Simulation summary

Calculations on ordered Sn0.2Si0.8C (I-4m2, #119) (+0.75% (001) biaxial strain) with GGA-PBE yield a lattice constant a of 3.212 angstrom, a lattice parameter c of 22.58 angstrom, a density of 4.152 g cm⁻³, a mean NN distance of 1.940 angstrom, a minimum first-shell coordination distance d_min of C of 1.906 angstrom and a longest C–X distance (X = first-shell neighbor) of 2.140 angstrom.
With GGA-PBE, we obtain for HfZrTi2O8 (Pmmm) (+1% biaxial strain in the (001) plane) a lattice constant a of 3.155 angstrom, a b of 6.800 angstrom, a lattice parameter c of 6.744 angstrom, a density of 5.663 g cm⁻³, a mean NN distance of 2.030 angstrom and a minimum first-shell coordination distance d_min of O of 2.010 angstrom.
Calculations on intermetallic Cu2NiSn (F-43m, #216) with GGA-PBE yield a lattice constant a of 6.071 angstrom, a density of 9.038 g cm⁻³, a mean NN distance of 2.629 angstrom, a minimum first-shell coordination distance d_min of Ni of 2.629 angstrom and a longest Ni–X distance (X = first-shell neighbor) of 2.629 angstrom.
Calculations on intermetallic Mn6IrPd (P-6m2, #187) with GGA-PBE yield a lattice constant a of 5.197 angstrom, a lattice parameter c of 4.029 angstrom, a density of 11.07 g cm⁻³ and a mean NN distance of 2.427 angstrom.
Calculations on Ga4PAs3 (R3m) (-3% uniaxial strain along [0001]) with GGA-PBE yield a lattice constant a of 4.044 angstrom, a lattice parameter c of 38.21 angstrom, a density of 4.921 g cm⁻³, a mean NN distance of 2.419 angstrom, a minimum first-shell coordination distance d_min of As of 2.442 angstrom and a longest As–X distance (X = first-shell neighbor) of 2.465 angstrom.
Calculations on intermetallic CaGa2 (P6_3/mmc, #194) (under 1 GPa pressure) with GGA-PBE yield a lattice constant a of 4.496 angstrom, a lattice parameter c of 7.306 angstrom, a density of 4.662 g cm⁻³, a mean NN distance of 2.783 angstrom, a minimum first-shell coordination distance d_min of Ca of 3.001 angstrom and a longest Ca–X distance (X = first-shell neighbor) of 3.653 angstrom. When CaGa2 (P63/mmc) at ambient pressure is measured, a = 4.471, c = 7.392 Å (Guinier powder XRD).
Calculations on intermetallic CoAu2AgSn4 (P2/m, #10) (-1% axial strain in the [010] direction) with GGA-PBEsol yield a lattice constant a of 5.422 angstrom, a b of 4.112 angstrom, a lattice parameter c of 7.391 angstrom, a density of 10.44 g cm⁻³, a mean NN distance of 2.652 angstrom and a minimum first-shell coordination distance d_min of Ag of 2.711 angstrom.
With GGA-PBE, we obtain for ordered PbTe0.5S0.5 (R-3m, #166) (-1.5% (0001) biaxial strain) a lattice constant a of 4.371 angstrom, a lattice parameter c of 22.09 angstrom, a density of 7.822 g cm⁻³, a mean NN distance of 3.073 angstrom, a minimum first-shell coordination distance d_min of S of 3.019 angstrom and a longest S–X distance (X = first-shell neighbor) of 3.019 angstrom.
Calculations on Co2PBr (P-6m2, #187) (-1% (0001) biaxial strain) with GGA-PBE yield a lattice constant a of 3.227 angstrom, a lattice parameter c of 6.341 angstrom, a density of 6.642 g cm⁻³, a mean NN distance of 2.344 angstrom, a minimum first-shell coordination distance d_min of Br of 2.701 angstrom and a longest Br–X distance (X = first-shell neighbor) of 2.701 angstrom.
With GGA-PBEsol, we obtain for CdMg4O5 (I-4m2) (-2.4% biaxial strain in the (001) plane) a lattice constant a of 3.219 angstrom, a lattice parameter c of 24.20 angstrom, a density of 3.836 g cm⁻³, a mean NN distance of 1.992 angstrom, a minimum first-shell coordination distance d_min of Cd of 2.182 angstrom and a longest Cd–X distance (X = first-shell neighbor) of 2.182 angstrom.
Calculations on Cd2TiGeO6 (R3, #146) (+2% (0001) biaxial strain) with GGA-PBE yield a lattice constant a of 5.365 angstrom, a lattice parameter c of 14.84 angstrom, a density of 5.946 g cm⁻³, a mean NN distance of 1.993 angstrom, a minimum first-shell coordination distance d_min of Ti of 1.939 angstrom and a longest Ti–X distance (X = first-shell neighbor) of 2.091 angstrom.
With GGA-PBE, we obtain for Li2TaAsO6 (R-3, #148) a lattice constant a of 5.055 angstrom, a lattice parameter c of 13.37 angstrom, a density of 6.157 g cm⁻³ and a mean NN distance of 1.894 angstrom.
Calculations on lanthanum ruthenium aluminum oxide (La2RuAlO6) (P4/mmm, #123) (under 6 GPa pressure) with GGA-PBEsol yield a lattice constant a of 3.819 angstrom, a lattice parameter c of 7.636 angstrom, a density of 7.483 g cm⁻³, a mean NN distance of 2.042 angstrom, a minimum first-shell coordination distance d_min of Al of 1.834 angstrom and a longest Al–X distance (X = first-shell neighbor) of 1.909 angstrom.
With GGA-PBEsol, we obtain for cobalt platinum silicide (CoPtSi2) (P2_1, #4) a lattice constant a of 4.559 angstrom, a b of 4.647 angstrom, a lattice parameter c of 4.725 angstrom, a density of 10.30 g cm⁻³, a mean NN distance of 2.360 angstrom and a conventional unit-cell parameter β of 91.52 °.
With PBE+U, we obtain for europium neodymium carbide (EuNdC12) (Fm-3m, #225) a lattice constant a of 8.218 angstrom.
With GGA-PBE, we obtain for potassium rhodium chromium fluoride (K6RhCrF12) (R-3m, #166) a lattice constant a of 6.298 angstrom, a lattice parameter c of 30.99 angstrom, a density of 2.890 g cm⁻³ and a mean NN distance of 2.254 angstrom.
Calculations on Gd5Au9Zn3Si4 (P-6) with PBE+U yield a lattice constant a of 10.48 angstrom and a lattice parameter c of 4.328 angstrom.
Calculations on intermetallic WCo7 (Pmm2, #25) (+1% (100) biaxial strain) with GGA-PBE yield a lattice constant a of 2.561 angstrom, a b of 4.102 angstrom, a lattice parameter c of 8.794 angstrom, a density of 10.72 g cm⁻³, a mean NN distance of 2.486 angstrom and a minimum first-shell coordination distance d_min of Co of 2.455 angstrom.
Calculations on intermetallic CrFeCuGa (P4mm, #99) with GGA-PBE yield a lattice constant a of 2.922 angstrom, a lattice parameter c of 6.149 angstrom, a density of 7.624 g cm⁻³, a mean NN distance of 2.533 angstrom, a minimum first-shell coordination distance d_min of Ga of 2.513 angstrom and a longest Ga–X distance (X = first-shell neighbor) of 2.922 angstrom.
With GGA-PBE, we obtain for magnesium silver phosphide (MgAgP) (Pnma, #62) a lattice constant a of 6.846 angstrom, a b of 3.993 angstrom, a lattice parameter c of 7.785 angstrom, a density of 5.092 g cm⁻³, a mean NN distance of 2.574 angstrom and a minimum first-shell coordination distance d_min of P of 2.531 angstrom.
Calculations on ordered BeZnS0.5Te1.5 (Cm, #8) with GGA-PBEsol yield a lattice constant a of 13.11 angstrom, a b of 4.013 angstrom, a lattice parameter c of 6.974 angstrom, a density of 5.174 g cm⁻³, a mean NN distance of 2.329 angstrom and a conventional unit-cell parameter β of 99.50 °.
With GGA-PBEsol, we obtain for Ag2NiSn (Fm-3m) (at 6 GPa) a lattice constant a of 6.296 angstrom, a density of 10.46 g cm⁻³, a mean NN distance of 2.726 angstrom, a minimum first-shell coordination distance d_min of Ag of 2.726 angstrom, a longest Ag–X distance (X = first-shell neighbor) of 2.726 angstrom and a volumetric change of -4.388 %.
Calculations on intermetallic Li8Ca3Co4 (Fm-3m, #225) with GGA-PBE yield a lattice constant a of 13.01 angstrom.
With GGA-PBE, we obtain for cadmium sulfide (CdS) (P6_3/mmc, #194) (+3% (11-20) biaxial strain) a lattice constant a of 3.939 angstrom, a lattice parameter c of 6.667 angstrom, a density of 5.526 g cm⁻³, a mean NN distance of 2.755 angstrom, a minimum first-shell coordination distance d_min of Cd of 2.755 angstrom and a longest Cd–X distance (X = first-shell neighbor) of 2.867 angstrom. Measurements on unstrained CdS (hexagonal, P63mc) find a density of 4.826 g/cm³ (single crystal, 298 K).
With PBE+U, we obtain for sodium nickel manganese oxide (NaNiMn3O8) (Cm, #8) a lattice constant a of 12.13 angstrom, a b of 3.853 angstrom, a lattice parameter c of 6.323 angstrom and a conventional unit-cell parameter β of 108.2 °.
Calculations on platinum nickel silicide (Pt3NiSi4) (Pm, #6) (-2% (001) biaxial strain) with GGA-PBE yield a lattice constant a of 5.390 angstrom, a b of 3.498 angstrom, a lattice parameter c of 6.070 angstrom, a density of 10.97 g cm⁻³, a mean NN distance of 2.386 angstrom and a minimum first-shell coordination distance d_min of Si of 2.351 angstrom.
Calculations on Ge2SbGaTe5 (P3m1, #156) (-0.75% (0001) biaxial strain) with rev-vdW-DF2 yield a lattice constant a of 4.161 angstrom, a lattice parameter c of 16.91 angstrom, a density of 6.385 g cm⁻³, a mean NN distance of 2.919 angstrom, a minimum first-shell coordination distance d_min of Sb of 2.996 angstrom and a longest Sb–X distance (X = first-shell neighbor) of 3.177 angstrom.
With GGA-PBE, we obtain for Ge4Si (C2/m) (-1.6% biaxial strain in the (100) plane) a lattice constant a of 13.36 angstrom, a b of 3.972 angstrom, a lattice parameter c of 9.718 angstrom, a density of 4.678 g cm⁻³, a mean NN distance of 2.425 angstrom and a minimum first-shell coordination distance d_min of Si of 2.373 angstrom.
Calculations on ordered Sn0.5Ge2.5N4 (F-43m, #216) with GGA-PBE yield a lattice constant a of 8.469 angstrom, a density of 6.495 g cm⁻³ and a mean NN distance of 1.985 angstrom.
With GGA-PBEsol, we obtain for Ga2Al2N3As (Pm) (+1% uniaxial strain along [100]) a lattice constant a of 5.533 angstrom, a b of 3.331 angstrom, a lattice parameter c of 5.833 angstrom, a density of 4.794 g cm⁻³, a mean NN distance of 1.985 angstrom and a minimum first-shell coordination distance d_min of Al of 1.849 angstrom.
Calculations on a freestanding sheet of MnZnPCl with GGA-PBE (remark: not the ground state) yield a lattice constant a of 4.003 angstrom, a mean NN distance of 2.379 angstrom and a height difference Δz between the highest and lowest atoms of 3.509 angstrom.
Calculations on ordered Bi2S0.5Se0.5Te2 (C2/m, #12) (under 8 GPa pressure) with PBE+D3(BJ) yield a lattice constant a of 18.89 angstrom, a b of 4.099 angstrom, a lattice parameter c of 7.098 angstrom, a density of 8.876 g cm⁻³, a mean NN distance of 2.934 angstrom and a minimum first-shell coordination distance d_min of S of 2.901 angstrom.